{"compound": "Na2ZnS2", "space_group": "Ibam", "method": "PBEsol", "a [Å]": 6.355, "length of lattice vector b [Å]": 11.12, "c [Å]": 5.837, "density ρ [g/cm^3]": 2.827, "average nearest-neighbour interatomic distance [Å]": 2.514, "mean Zn–neighbor distance (4 nearest neighbors) [Å]": 2.348}
{"compound": "Ge1 Si1 Ta1 Ti1", "space_group": "Cm", "method": "PBE", "a [Å]": 8.940, "length of lattice vector b [Å]": 3.561, "c [Å]": 4.709, "density ρ [g/cm^3]": 8.522, "average nearest-neighbour interatomic distance [Å]": 2.593, "conventional unit-cell parameter β [°]": 121.1}
{"compound": "La1 Mn1 Si2", "space_group": "Cmcm", "observed": "a = 4.191, b = 17.68, c = 4.073 Å (293 K, diffraction, on the paper's own axes)", "method": "PBE", "a [Å]": 4.159, "length of lattice vector b [Å]": 17.73, "c [Å]": 4.026, "density ρ [g/cm^3]": 5.594, "average nearest-neighbour interatomic distance [Å]": 2.565, "minimum interatomic distance [Å]": 2.372}
{"compound": "wurtzite ZnTe", "space_group": "P63mc", "system": "under +1% of biaxial strain in the (0001) plane", "observed": "unstrained ZnTe (P63mc): a = 4.27, c = 6.99 Å (diffraction)", "method": "PBE", "a [Å]": 4.403, "c [Å]": 7.140}
{"compound": "wolframite-type magnesium tungstate", "space_group": "P2/c", "observed": "a = 4.689, b = 5.675, c = 4.928 Å (wolframite, powder x-ray diffraction, on the paper's own axes), density 6.89 g/cm³", "method": "PBEsol", "a [Å]": 4.689, "length of lattice vector b [Å]": 5.682, "c [Å]": 4.933, "density ρ [g/cm^3]": 6.877, "average nearest-neighbour interatomic distance [Å]": 1.882, "conventional unit-cell parameter β [°]": 90.58}
{"compound": "Ge3Si2C", "space_group": "Cm", "method": "PBEsol", "a [Å]": 12.21, "length of lattice vector b [Å]": 3.619, "c [Å]": 5.226}
{"compound": "Mo1 P3 Ta1 W1", "space_group": "Amm2", "method": "r2SCAN", "a [Å]": 3.219, "length of lattice vector b [Å]": 3.265, "c [Å]": 17.01}
{"compound": "TiSn3S8", "space_group": "R-3m", "system": "Bi substituting for Sn, 1 in 6", "method": "r2SCAN", "a [Å]": 7.478, "c [Å]": 17.57, "average distance from the dopant site to its 6 nearest neighbors [Å]": 2.710, "lattice volume change on a per-atom basis [%]": 2.249}
{"compound": "SiC", "space_group": "I-4m2", "system": "under +1% of biaxial strain in the (001) plane", "method": "PBEsol", "a [Å]": 3.113, "c [Å]": 4.337}
{"compound": "Fe1 Ni1 Pt2", "space_group": "P4/mmm", "system": "aluminum dopant on a nickel site, 25% Al", "method": "PBE", "a [Å]": 2.744, "c [Å]": 7.337, "average distance from the dopant site to its 12 nearest neighbors [Å]": 2.697, "lattice volume change on a per-atom basis [%]": 0.839}
{"compound": "marcasite-type osmium diphosphide", "space_group": "Pnnm", "observed": "a = 5.084, b = 5.874, c = 2.904 Å (120 K, diffraction, on the paper's own axes), density 9.47 g/cm³ (orthorhombic)", "method": "PBEsol", "a [Å]": 5.095, "length of lattice vector b [Å]": 5.889, "c [Å]": 2.911, "density ρ [g/cm^3]": 9.591, "average nearest-neighbour interatomic distance [Å]": 2.275, "mean Os–neighbor distance (6 nearest neighbors) [Å]": 2.364}
{"compound": "fcc copper", "system": "substitutional nickel impurity, 1 in 27", "method": "PBEsol", "a [Å]": 3.555, "average distance from the dopant site to its 12 nearest neighbors [Å]": 2.505, "lattice volume change on a per-atom basis [%]": -0.271}
{"compound": "ilmenite NiTiO3", "space_group": "R-3", "observed": "a = 5.05, c = 13.85 Å (E2_2)", "method": "PBE", "a [Å]": 5.066, "c [Å]": 13.82}
{"compound": "B2 Fe1 Ni1", "space_group": "Amm2", "method": "PBEsol", "a [Å]": 2.990, "length of lattice vector b [Å]": 2.855, "c [Å]": 7.272}
{"compound": "Fe2 Hf1 Mo1 Sb2", "space_group": "R3m", "method": "PBEsol", "a [Å]": 4.189, "c [Å]": 20.37, "density ρ [g/cm^3]": 10.13, "average nearest-neighbour interatomic distance [Å]": 2.482, "minimum interatomic distance [Å]": 2.381}
{"compound": "Ge1 Si2 Sn1", "space_group": "Cm", "method": "PBEsol", "a [Å]": 5.677, "length of lattice vector b [Å]": 5.129, "c [Å]": 5.899, "density ρ [g/cm^3]": 5.406, "average nearest-neighbour interatomic distance [Å]": 2.535, "conventional unit-cell parameter β [°]": 117.7}